DFT results

RuMo3Nb4 in Pmmm; revTPSS (remark: doubtful: it includes the strain energy of another functional's geometry); formation energy -0.20 eV/atom
ordered NiGe0.5Si0.5 in Pmc21; r2SCAN meta-GGA; formation energy -0.36 eV/atom
In2AuSc3 in P4/mmm; r2SCAN meta-GGA; formation energy -0.65 eV/atom
YGe3 in Cmcm, +2% biaxial strain in the (100) plane; r2SCAN meta-GGA; atomic volume 21.2 Å³/atom
Fe2CrCSn in P4/mmm; HSE06 hybrid DFT; computed bandgap energy 0.00 eV
Cs2KCoC6N6 in Fm-3m; AK13; computed bandgap energy 4.62 eV
SnZrHfSe6 in R-3; HSE06+D3(BJ); computed direct gap Eg,dir 1.095 eV
V2CSb in P63/mmc, under biaxial strain of +3% in the (0001) plane; r2SCAN meta-GGA; electronic density of states near the Fermi level (within about 0.2 eV) 0.920 states/eV per atom; elastic strain energy 23.85 meV atom⁻¹; mean in-plane stress σ∥ (positive = tensile) 9.012 GPa
C6H13ClN2 in Cmc21; r2SCAN+D3(BJ) (remark: doubtful: two programs disagree under rVV10); lattice parameter a 7.086 Å; vs expt.: a = 7.263, b = 10.065, c = 10.079 Å (120 K, diffraction, on the paper's own axes)
In2Pb in Fm-3m; PET-OMat-S (machine-learned potential); formation energy 0.09 eV/atom
VBiCl6 in R-3; PBEsol+DMFT; max. long-lived d moment (PM state) 2.021 Bohr magnetons; maximum equal-time d-shell moment 2.247 Bohr magnetons
ordered AlP0.5Sb0.5 in I-42d, uniaxially strained by -2.4% along [100], zero transverse strain; HSE06 hybrid DFT; computed bandgap energy 1.75 eV
AlBiO3 in P21/m; HSE06 hybrid DFT; computed bandgap energy 3.90 eV
CuCoO4 in I41md, with the lattice vectors of IrCuO4; DFT (PBEsol); average distance from each atom to its closest neighbor 1.883 Å; average Co-site bond length (6 nearest neighbors) 1.894 Å
Sn2NbSe6 in C2/m, at 1.5 gigapascals; r2SCAN+D3(BJ); distance from Nb to its farthest first-shell neighbor 2.614 Å; volumetric change -4.302 %
Hf4SnSe5Te5 in P3m1; r2SCAN+rVV10; electronic density of states near the Fermi level (within about 0.4 eV) 0.183 states/eV per atom